| Formula | Symmetry | System | Method | Remark | Result | observed |
|---|---|---|---|---|---|---|
| GeZrSnO6 | Cm | - | BEEF-vdW | - | calculated bandgap 1.97 eV | - |
| Nb4Se3S | P-6m2 | at a pressure of 15 GPa | HSE12s+SOC | doubtful: the average over energy may be far from the value at the Fermi level itself, and can even change the other way | D(E) averaged from about 0.2 eV below to about 0.2 eV above EF 0.406 states/eV per atom | - |
| Ge5C3 | Cm | (001) plane strained biaxially by +2% | r²SCAN+SOC | - | D(E) averaged from about 0.2 eV below to about 0.2 eV above EF 0.070 states/eV per atom | - |
| LaCuO2 | P63/mmc | (0001) plane strained biaxially by -0.5% | r²SCAN | - | lowest optical-branch frequency at the BZ center (negative for an imaginary mode) 34.68 cm^-1; isotropic average of the lattice thermal conductivity tensor at 300 K 13.22 W/(m·K); lattice thermal conductivity perpendicular to the c axis at 300 K 12.73 W/(m·K); lattice thermal conductivity κL along c at 300 K 14.20 W/(m·K); mean phonon thermal conductivity κph at 300 K, excluding phonon-isotope scattering 13.27 W/(m·K) | - |
| BeCdSe2 | P-4m2 | (001) plane strained biaxially by +0.5% | WC | - | average volume per atom 22.1 Å³/atom | - |
| Pb5SSe3Te | R3m | - | N12 | doubtful | electron effective mass 0.14 mₑ | - |
| SrLaLiSSe2 | Cmcm | - | r²SCAN | - | ΔEf -2.14 eV per atom | - |
| Mg2NiN2 | C2/m | (001) plane strained biaxially by +3% | GGA-PBEsol | - | lowest optical-branch frequency at the BZ center (negative for an imaginary mode) 133.0 cm^-1 | - |
| In4GaPSb4 | R3m | - | SevenNet-l3i5 (machine-learned potential) | - | VRH shear modulus G 14.05 GPa; E_Hill 37.58 GPa; single-crystal elastic constant C11 56.39 GPa; single-crystal elastic constant C12 30.21 GPa; single-crystal elastic constant C13 26.20 GPa; single-crystal elastic constant C33 69.53 GPa | - |
| Mo2Ru2CoIrSi6 | Fmm2 | - | GGA-PBEsol | - | average volume per atom 15.0 Å³/atom | - |
| Ti2Si | P63/mmc | - | rSCAN | - | calculated bandgap 0.00 eV | - |
| Pb3Ga2O6 | I4/mmm | - | mBJ | - | calculated bandgap 2.51 eV | - |
| Cu3Co | R-3m | - | EAM (force field) | without LO-TO splitting | highest optical phonon frequency at Γ 265 cm^-1 | - |
| CaTiNi2 | P4/mmm | - | HSE | - | D(E) averaged from about 0.2 eV below to about 0.2 eV above EF 0.508 states/eV per atom; average band velocity magnitude at EF 3.849 10⁵ m/s | - |
| Ge2SSe3 | C2 | - | r²SCAN | - | ΔEf -0.34 eV per atom | - |
| Zn2SnSiN4 | I-4 | - | r²SCAN | - | cell parameter a 4.589 Å; c 8.936 Å; density 5.888 g/cm3; mean distance to the closest neighbouring atom 1.867 Å; minimum first-shell coordination distance d_min of Si 1.756 Å; longest center-to-vertex distance in the Si coordination polyhedron 1.756 Å | - |
| TiMoGe4 | C2/m | - | r²SCAN | - | density 7.769 g/cm3; mean distance to the closest neighbouring atom 2.706 Å; cell parameter a 8.993 Å; lattice parameter b 3.309 Å; c 6.721 Å; conventional-cell β 111.8 ° | - |
| LaAg2Al2 | I4/mmm | - | GGA-PBEsol | - | D(E) averaged from about 0.2 eV below to about 0.2 eV above EF 0.633 states/eV per atom | - |
| LaPtSb | I41md | - | LDA | doubtful: it includes the strain energy of another functional's geometry | ΔEf -1.11 eV per atom | - |
| beta-Cu2HgI4 | I-42m | - | DSH | - | calculated bandgap 2.81 eV | Cu2HgI4 (I-42m): band gap 1.96 eV (film, optical measurement) |
| Ba3Hf2SnO9 | P-3m1 | on the lattice of Ba3Ti2SnO9 | HSE06+BSE | - | electron–hole binding energy of the lowest direct excitonic state 0.667 eV; E_opt (first bright exciton) 5.830 eV; index of refraction at 589 nm (excitons included) 2.157 | - |
| Ta (elemental tantalum) | Im-3m | uniaxial strain ε = +2.4% along [111] | MS-PBEl | - | in-plane ρ0 × λ (⊥ c) 4.176 10⁻¹⁶ Ω m²; ρ0 × λ (∥ c) 4.067 10⁻¹⁶ Ω m²; strain energy per atom 5.265 meV atom⁻¹; σ_uniaxial (tensile > 0) 4.228 GPa | - |
| Ge4Si | I4/mmm | - | r²SCAN | - | ΔEf 0.51 eV per atom | - |
| MgSn5Te6 | C2/m | - | optB86b-vdW | doubtful: it includes the strain energy of another functional's geometry | ΔEf -0.40 eV per atom | - |